First-principles data

compound; space group; system; lab value; theory; remark; result
HgZn4Se4Te; Cm, no. 8; -; -; r²SCAN; -; computed E_gap 0.0 eV
Sr2Mn2SnO8; C2/m; (110) surface, 15.5 Å film; -; r2SCAN+rVV10; -; ionisation energy 4.7 eV
TaMo2S6; Cm, no. 8; -; -; vdW-DF3-opt2; doubtful: it includes the strain energy of another functional's geometry; formation enthalpy -1.1 eV/atom
Mg2IrZn2; C2/c, no. 15; (100) facet, 9.1 Å thin film; -; GGA-PBEsol; -; average DOS within approximately ±0.2 eV of the Fermi level 0.432 states/eV per atom
WMo2S5Te; P3m1, no. 156; As_{Te}, 1-in-7 replacement; -; HSE06; doubtful: it includes the strain energy of another functional's geometry; substitutional energy 0.3 eV
CuInSn; P4/nmm, no. 129; (100) facet, 11.2 Å thin film; -; r2SCAN+D3(BJ); doubtful; average DOS within approximately ±0.2 eV of the Fermi level 0.423 states/eV per atom
Ti4Ru; R-3m, no. 166; (10-10) facet, 5.1 Å thin film; -; r²SCAN; -; vacuum work function 3.4 eV
Hf5Fe4Zn; P4/mmm, no. 123; (110) facet, 8.8 Å thin film; -; r²SCAN; -; "⟨dNN⟩ 2.616 Å; distance between the top and bottom atomic planes of the slab 6.812 Å; closest atom–atom distance 2.490 Å"
Ti3Mo3Ge2Si; P-62m, no. 189; (10-10) facet, 18.1 Å thin film; -; r²SCAN; -; "⟨dNN⟩ 2.539 Å; distance between the top and bottom atomic planes of the slab 16.32 Å; closest atom–atom distance 2.421 Å"
A15 Ta3Sn; -; Be_{Sn}, 1-in-8 replacement; -; HSE06; -; average DOS within approximately ±0.4 eV of the Fermi level 0.796 states/eV per atom
CaY2O4; Fd-3m, no. 227; Pb_{Y}, 1-in-16 replacement; -; r²SCAN; -; "a 9.616 Å; average bond length at the dopant site (6 nearest neighbors) 2.382 Å; volume change per atom 0.471 %"
Sn6InGe23C6; Cm, no. 8; -; -; r²SCAN; -; "a 13.01 Å; lattice parameter b 11.37 Å; unit-cell parameter c 11.11 Å"
Ca8Sb5Te; I-4; neutral Sb vacancy (site 1 of 2), 28-atom cell; -; GGA-PBEsol; doubtful: the average over energy may be far from the value at the Fermi level itself, and can even change the other way; average DOS within approximately ±0.4 eV of the Fermi level 0.111 states/eV per atom
ordered Mg0.25Cd0.75Se; P-43m, no. 215; -; -; GGA-PBEsol; -; average volume per atom 28 A^3/atom
PbFI; P4/nmm; -; -; vdW-DF-cx; -; computed min. direct gap 1.604 eV
Sc5SiSe3S; Cm, no. 8; -; -; GGA-PBEsol; -; "vL (polycrystal) 5.996 km s⁻¹; transverse elastic wave velocity in the polycrystal 3.455 km s⁻¹; elastic-constant Debye temperature TD 426.8 K"
MgFeCr4O8; Imm2, no. 44; H_{i}⁰, calculated in a cell of 28 atoms; -; r²SCAN; -; "average DOS within approximately ±0.4 eV of the Fermi level 0.113 states/eV per atom; spin polarization around the Fermi energy -89.57 %; net spin magnetisation per cell 7 μB; maximum atom-resolved spin moment 3.338 μB"
Zn8S5Te3; Cm; neutral Te-on-S antisite (site 2 of 5), 32-atom cell, from the pure elements; -; GGA-PBEsol; doubtful: it relaxed to a cell whose proportions differ from the given one's by over 8%; formation energy 1.1 eV
Cd3Se2Te; Fdd2, no. 43; (010) facet, 19.8 Å thin film; -; GGA-PBEsol; -; ionisation energy 5.5 eV
Ir3PtCu4; C2/m, no. 12; -; -; r²SCAN; -; average DOS within approximately ±0.4 eV of the Fermi level 1.064 states/eV per atom
Ni2AuSn2; P3m1, no. 156; (11-20) facet, 8.5 Å thin film; -; GGA-PBEsol; -; average DOS within approximately ±0.2 eV of the Fermi level 0.595 states/eV per atom
MgZn3Sn2O8; C2/m, no. 12; N_{O} (next to 1 Mg, 2 Sn and 1 Zn), 1-in-16 replacement; -; HSE06; doubtful; computed width of the largest electronic gap close to EF 1.797 eV
Sn2S3; R-3; -; Sn2S3 (Pnma): volume = 23.34 Å³/atom (diffraction); r2SCAN+rVV10; -; average volume per atom 25 A^3/atom
CrMo3Fe16Rh4; P-43m, no. 215; -; -; r²SCAN; doubtful; "crystallographic density Dx 8.928 g cm⁻³; ⟨dNN⟩ 2.507 Å; a 6.738 Å; mean bond length at the Cr site for 16-fold coordination 2.820 Å; mean bond length at the Mo site for 16-fold coordination 2.826 Å"
V3P; Pm-3n, no. 223; -; -; LDA; -; average DOS within approximately ±0.4 eV of the Fermi level 0.822 states/eV per atom
NiCu3Al2; P3m1, no. 156; -; -; optB86b-vdW; doubtful: a missing or small moment may come from starting with too little spin, or none; average DOS within approximately ±0.4 eV of the Fermi level 0.529 states/eV per atom
V3Al; P4/mmm, no. 123; (110) facet, 6.5 Å thin film; -; GGA-PBEsol; -; average DOS within approximately ±0.2 eV of the Fermi level 1.171 states/eV per atom
Mg2HgZn3Te6; P3m1, no. 156; Va_{Te}⁰ (site 3 of 6), 36 atoms per supercell, pure elements as reference; -; MS1; doubtful: it includes the strain energy of another functional's geometry; formation energy 1.4 eV
PtPdTe3S; -; Ni_{Pt} in a sheet, 1-in-4 replacement; -; rVV10; -; substitutional energy 0.5 eV
Fe3CoPtNi3; P4mm, no. 99; Li_{Ni} (next to 4 Fe, 4 Ni and 4 Pt), 1-in-12 replacement; -; GGA-PBEsol; -; substitutional energy 0.0 eV
Cu2InO4; I41/a, no. 88; Cu_{In}⁰, calculated in a cell of 28 atoms; -; HSE06; -; "net spin magnetisation per cell 2 μB; maximum atom-resolved spin moment 0.770 μB"
PtNi5Sn2; I4/mmm; In substituting for Sn, 1 in 8; -; r²SCAN; -; average DOS within approximately ±0.4 eV of the Fermi level 0.766 states/eV per atom